DFT results

HSEsol gives Li2CdSnSe4 in Pmn21 a calculated lowest direct bandgap of 2.26 eV, a calculated E_g (with SOC) of 2.14 eV, a ρ_calc of 4.56 g/cc and an E_hull (compound itself excluded from the hull) of -20 meV atom⁻¹. Experimentally, Li2CdSnSe4 (Pna21) has a band gap of 2.2 eV (powder, diffuse reflectance). Experimentally, Li2CdSnSe4 (orthorhombic) has a density of 4.511 g/cm³ (calculated from X-ray cell).
hybrid DFT (HSE06) predicts that RbBiHf2O6 in Pmc2_1 has a calculated lowest direct bandgap of 5.46 eV.
r2SCAN+D4 gives PaXeF9 in P1 a calculated lowest direct bandgap of 3.80 eV.
r2SCAN+U predicts that Li2Fe(SO4)2 in P-3 has a calculated lowest direct bandgap of 3.39 eV.
DFT (r2SCAN) gives Sr3NiH2O3 in P4/mbm a calculated lowest direct bandgap of 0.59 eV.
hybrid DFT (HSE06) predicts that elpasolite K2LiScF6 in Fm-3m has a calculated lowest direct bandgap of 9.50 eV, a ρ_calc of 2.95 g/cc and an E_hull (compound itself excluded from the hull) of -3 meV atom⁻¹.
hybrid DFT (HSE06) gives NaCu2InI6 in R3 a calculated lowest direct bandgap of 2.00 eV.
hybrid DFT (HSE06) predicts that K5ScS4 in I-4 has a calculated lowest direct bandgap of 3.21 eV.
DFT (r2SCAN) gives ordered In0.75Ga0.25S in R3m a calculated lowest direct bandgap of 1.48 eV.
hybrid DFT (HSE06) predicts that AgSrLuTe3 in Cmcm has a calculated lowest direct bandgap of 1.68 eV.
r2SCANh gives chalcopyrite-type CuPN2 a calculated lowest direct bandgap of 3.31 eV and a ρ_calc of 5.33 g/cc.
hybrid DFT (HSE06) predicts that Li3Bi in Pm-3n has a calculated lowest direct bandgap of 0.76 eV.